DFT results

Task: estimate the optB88-vdW result for COS (R3m).
Answer: lowest optical phonon at the zone centre (negative if imaginary) 83.36 cm⁻¹

Task: estimate the HSE06 result for PdFeBaP2 (F222, #22).
Answer: calculated band gap 0.00 eV

Task: estimate the PBEsol result for Al3Ru5 (Cmmm, #65).
Answer: lattice constant a 5.984 Å, lattice constant b 8.431 Å, lattice constant c 4.245 Å, density 9.091 g/cm³ and mean distance to the nearest neighbour 2.582 Å

Task: estimate the PBEsol result for AuPd2Fe (P4/mmm, #123) (spins parallel).
Answer: volume 14.5 Å³ per atom

Task: estimate the LAK result for CoPt (P-3m1) (+1% biaxial strain in the (0001) plane).
Answer: volume 14.4 Å³ per atom
Measurements on unstrained CoPt (P4/mmm) find a volume of 13.34 Å³/atom (diffraction).

Q: What does r²SCANh give for rock salt CdS (at 2.5 GPa)?
A: The calculated band gap is 1.31 eV.
In the lab, CdS (P63mc) at ambient pressure shows a band gap of 2.42 eV.

Q: What does HSE06 give for Sr2Ba2Mg2P2BiSb (Cm, #8) (remark: doubtful: it includes the strain energy of another functional's geometry)?
A: The energy of formation is -1.04 eV per atom.

Q: What does HSE06 give for alpha-Ga2O3 (+1.2% biaxial strain in the (10-10) plane)?
A: The calculated smallest direct gap is 4.631 eV, the energy relative to the unstrained cell is 3.178 meV/atom and the mean in-plane stress, positive in tension is 4.571 GPa.
As measured, unstrained Ga2O3 (corundum, R-3c) has a smallest direct gap of 5.32 eV.

Task: estimate the PET-OMat-S (machine-learned potential) result for Cu4W (R-3m, #166).
Answer: elastic constant C11 216.7 GPa, elastic constant C12 183.2 GPa, elastic constant C13 99.63 GPa, elastic constant C33 257.6 GPa and elastic constant C44 56.91 GPa

Task: estimate the MACE-MPA-0 (machine-learned potential) result for ordered Sn0.0625Ge0.125Si0.8125 (P-42m, #111).
Answer: lowest optical phonon at the zone centre (negative if imaginary) 86.87 cm⁻¹

Q: What does DD-RSH-CAM give for bromoform (CHBr3) (P63) (at 4.5 GPa)?
A: The calculated band gap is 5.78 eV.

Task: estimate the MACE-MPA-0 (machine-learned potential) result for FeCo2Sn (P4/mmm).
Answer: volume 13.3 Å³ per atom